Calculated properties

B4PAsSb2 [Amm2], +1.5% biaxial strain in the (010) plane by B3LYP => theoretical electronic band gap 1.94 eV
WPt5 [P-62m], at 3 GPa by CHGNet 0.3.0 (machine-learned potential) => atomic volume 15.4 Å³ per atom
MgZn2Se3 [I-4m2], -3% biaxial strain in the (001) plane by PBEsol (remark: without LO-TO splitting) => ω$_{max}$(Γ) 338 cm^-1
ordered Zn$_{1.5}$Cd$_{0.5}$AlPN$_{4}$ [No. 1] by PET-MAD-S 1.6 (machine-learned potential) => bulk modulus K 185 GPa
Sr$_{2}$H$_{2}$O$_{2}$ClBr [No. 156] by SevenNet-0 (machine-learned potential) => G$_{VRH}$ 13.54 GPa, VRH-averaged elastic modulus E 35.57 GPa, single-crystal elastic constant C11 59.63 GPa, single-crystal elastic constant C12 24.63 GPa, single-crystal elastic constant C13 18.72 GPa, single-crystal elastic constant C33 46.01 GPa
PtTi$_{2}$S$_{4}$Se$_{2}$ [No. 156] by rVV10 => lowest zone-centre optic mode frequency (negative when imaginary) 25.14 cm^-1
NiO [No. 166] by HSE06 => atomic volume 9.1 Å³ per atom [experiment: NiO (Fm-3m): volume = 9.08 Å³/atom (diffraction)]
Ti$_{3}$BC$_{3}$ [No. 123] by r2SCAN => E$_{f}$ -0.89 eV atom⁻¹
rock-salt InP [Fm-3m], -0.5% biaxial strain in the (110) plane by vdW-DF-C09 => near-Fermi-level density of states (DOS, window half-width ≈ 0.2 eV) 0.554 states/eV per atom, Fermi velocity averaged over the Fermi surface 7.403 10⁵ m/s, strain energy per atom 0.496 meV atom⁻¹, average of the two in-plane principal stresses (tension taken as positive) -0.784 GPa
ordered Hf$_{1.5}$Ti$_{0.5}$Pd [No. 99], -2.4% (001) biaxial strain by LDA (remark: doubtful) => strain energy per atom 7.396 meV atom⁻¹
BSF [No. 38] by rVV10 => E$_{f}$ -1.52 eV atom⁻¹
Zn$_{5}$Cd$_{2}$S$_{4}$Se$_{3}$ [No. 160] by PET-OMAD-S (machine-learned potential) => atomic volume 22.1 Å³ per atom
AlN [Fm-3m], at 5 GPa by AM05 => atomic volume 8.1 Å³ per atom [experiment: AlN (P63mc) at ambient pressure: volume = 10.43 Å³/atom (diffraction)]
CaBa$_{2}$Si$_{6}$ [No. 148] by LAK => near-Fermi-level density of states (DOS, window half-width ≈ 0.4 eV) 0.164 states/eV per atom
K2PdO3 [C2/m] by optPBE-vdW => atomic volume 14.6 Å³ per atom
Au$_{3}$Rb$_{2}$CsAs$_{2}$ [No. 166] by DD-r2SCANH => theoretical smallest direct gap 2.160 eV
LaNiAs [I41md] by LDA => E$_{f}$ -1.10 eV atom⁻¹
Zn$_{2}$SiO$_{4}$ [No. 121] by GAM => hole effective mass (harmonic mean over directions) 1.991 m0
Nb$_{4}$Ba$_{5}$O$_{15}$ [No. 164] by HSE06 => theoretical smallest direct gap 4.183 eV [experiment: smallest direct gap = 3.9 eV (powder, diffuse reflectance)]
ordered ReSTe$_{0.25}$Se$_{0.75}$ [No. 160] by r2SCAN => E$_{f}$ -0.54 eV atom⁻¹
CdIn2Te4 [I4/m] by PET-OMAD-S (machine-learned potential) (remark: without LO-TO splitting) => ω$_{max}$(Γ) 187 cm^-1 [experiment: CdIn2Te4 (I-42m): highest zone-centre phonon = 169 cm⁻¹ (infrared reflectivity)]
SnHf$_{3}$ [No. 223] by MS2 (remark: doubtful: it includes the strain energy of another functional's geometry) => E$_{f}$ -0.29 eV atom⁻¹
NiPt [No. 166] by PBEsol+DMFT => maximum PM-phase persistent d-shell moment 0.515 μ_B, largest instantaneous d-electron local moment 1.055 μ_B, quasiparticle mass enhancement factor m*/m$_{b}$ 2.357
BeHgCdSe3 [Imm2] by HSE06 => theoretical electronic band gap 1.31 eV
ZnFeY$_{2}$C [No. 123], uniaxial [110] strain of +1.2% by HSE06 => theoretical electronic band gap 0.00 eV
YLuNi2Sb2 [P-4m2] by PET-OMat-S (machine-learned potential) => atomic volume 20.9 Å³ per atom
Pb2Mg2S3Se [Pmm2] by HISS+SOC => theoretical smallest direct gap 1.309 eV, hole effective mass (harmonic mean over directions) 0.493 m0
CuAuHf [No. 129] by HSE06 (remark: without LO-TO splitting) => ω$_{max}$(Γ) 193 cm^-1
NbVW2 [F-43m] by PET-OMAD-S (machine-learned potential) => E$_{f}$ -0.05 eV atom⁻¹
CdGe$_{2}$SiP$_{4}$ [No. 42] by r2SCAN => near-Fermi-level density of states (DOS, window half-width ≈ 0.2 eV) 0.077 states/eV per atom
ordered KI$_{1.5}$Cl$_{0.5}$ [No. 2] by PET-OMAD-S (machine-learned potential) => Θ$_{D}$ (elastic) 103.0 K
SrLiAs [No. 129] by LDA => atomic volume 22.0 Å³ per atom [experiment: SrLiAs (Pnma): volume = 23.13 Å³/atom (295 K, diffraction)]